CuHg₂GaS₄ (No. 121) / SevenNet-0 (machine-learned potential) / volume: 22.8 Å³ per atom
Fe5Co3Pd2 (C2/m) / MACE-MPA-0 (machine-learned potential) / volume: 12.6 Å³ per atom
Mg₂Cd₂Se₃Te (No. 8) / HSE06 / lattice constant a: 14.47 Å / lattice constant b: 4.369 Å / lattice constant c: 7.522 Å
MnCo₂Si (No. 123), substitutional antimony on the silicon site, 1 out of 8 / r²SCAN / lattice constant a: 3.929 Å / lattice constant c: 2.919 Å / mean distance from the doped site to its 14 nearest neighbours: 2.673 Å / change in volume per atom: 2.846 %
Ti₂Cr₂CuTe₈ (No. 44) / AM05 (remark: doubtful: it includes the strain energy of another functional's geometry) / formation energy: -0.34 eV per atom
Cs₃CdBr₅ (No. 140), substitutional aluminum on the cadmium site, 1 out of 4 / WC / substitution energy: 0.96 eV
YbCuAl₂ (No. 12), neutral aluminum on the ytterbium site (20-fold site), 36 atoms per supercell / GGA-PBEsol (remark: doubtful: the average over energy may be far from the value at the Fermi level itself, and can even change the other way) / density of states within about 0.4 eV of the Fermi level: 2.270 states/eV per atom
LaScO₃ (No. 187), (11-20) slab, 8.9 Å thin film / mBEEF / theoretical band gap: 1.03 eV [measured: bulk LaScO3 (Pnma): band gap = 6.0 eV (onset of optical conductivity)]
TiSnS₂Se₂ (No. 156), neutral sulfur vacancy defect (site 3 of 4), vs. pure elements, 48 atoms/cell / LDA (remark: doubtful: it includes the strain energy of another functional's geometry) / formation energy: 2.06 eV
RbSrCl₃ (No. 62) / r²SCAN / theoretical smallest direct gap: 6.059 eV
Sc2FeS4 (I41/amd), Cd substituting for Fe, 1 in 4 / r²SCAN / net spin moment of the cell: 12 μB / largest spin moment on one atom: 3.460 μB
Zr6C3O2 (C2/m), neutral C vacancy (site 1 of 2), 33-atom cell / r²SCAN / mean outward shift of the defect site's first shell of neighbours: 0.057 Å / largest shift of a host atom: 0.066 Å
Cd₃HgS₂Te₂ (No. 156), (11-20) slab, 8.7 Å thin film / r²SCAN / electron affinity: 3.98 eV
Ca2PtAl3 (P63/mmc), neutral Ca vacancy, 36-atom cell, from the pure elements / PET-OMAD-S (machine-learned potential) / formation energy: 1.98 eV
CsScCdCl6 (P312) / r2SCAN+SOC / theoretical band gap: 4.14 eV
Ba₄As (No. 221) / r2SCAN+rVV10 / density of states within about 0.4 eV of the Fermi level: 1.039 states/eV per atom
L12 Fe₃Ge, substitutional silver on the germanium site, dopant: Ag, 12.5% / HSE03 / density of states within about 0.4 eV of the Fermi level: 0.494 states/eV per atom / spin polarisation near the Fermi level: -49.16 % / net spin moment of the cell: 69.23 μB / largest spin moment on one atom: 3.084 μB
Zn₆Se₅Te (No. 157), (10-10) slab, 12.1 Å thin film / HSE06 / surface energy: 0.30 J/m²
BaSn₂Te₃ (No. 26), (110) slab, 8.2 Å thin film / BEEF-vdW (remark: doubtful: it includes the strain energy of another functional's geometry) / surface energy: 0.30 J/m²
Ti₃Co₅Al₂ (No. 123), (110) slab, 4.1 Å thin film / r2SCAN+rVV10 (remark: doubtful: it includes the strain energy of another functional's geometry) / surface energy: 2.49 J/m²
Mg₂CdZnSe₄ (No. 8) / GGA-PBEsol / mean electron effective mass: 0.14 electron masses
Au₆GeBi₂ (No. 164), (0001) slab, 11.6 Å thin film / PET-OMAD-S (machine-learned potential) / surface energy: 0.74 J/m²
Ti₄Nb₄Zn (No. 139) / GGA-PBEsol (remark: without LO-TO splitting) / highest zone-center phonon frequency: 249 cm⁻¹
La6Pd13Zn4 (Im-3m), Co substituting for Pd (6-fold site), 1 in 26 / GGA-PBEsol / substitution energy: 1.34 eV
Co₂NiAl₅ (No. 166), substitutional mercury on the aluminum site (site 3 of 3), dopant: Hg, 5% / GGA-PBEsol / density of states within about 0.4 eV of the Fermi level: 0.848 states/eV per atom / spin polarisation near the Fermi level: -45.74 % / net spin moment of the cell: 12.49 μB / largest spin moment on one atom: 1.292 μB
CaRuIrSi₂ (No. 119) / rev-vdW-DF2 / density of states within about 0.4 eV of the Fermi level: 0.414 states/eV per atom
Ti₃TaNb₂Ru₆ (No. 164), (10-10) slab, 11.4 Å thin film / r2SCAN+SOC (remark: doubtful: it includes the strain energy of another functional's geometry) / surface energy: 2.50 J/m²
Hf₂ZrRhAu₂Al₃ (No. 38), substitutional scandium on the zirconium site, 1 out of 4 / HSE06 / density of states within about 0.4 eV of the Fermi level: 0.406 states/eV per atom
MgZr₃Pd₁₂ (No. 123) / r²SCAN / lattice constant a: 3.990 Å / lattice constant c: 15.90 Å
MnO (No. 189) / r2SCAN+rVV10 / net magnetic moment: 2.38 μB per atom
Sn₂Si₅C₆Ge (No. 160), substitutional boron on the carbon site (site 6 of 6), dopant: B, 16.7% / optB86b-vdW / density of states within about 0.4 eV of the Fermi level: 0.130 states/eV per atom
Ti4GaC2Se (P-6m2) / r²SCAN / density of states within about 0.2 eV of the Fermi level: 0.259 states/eV per atom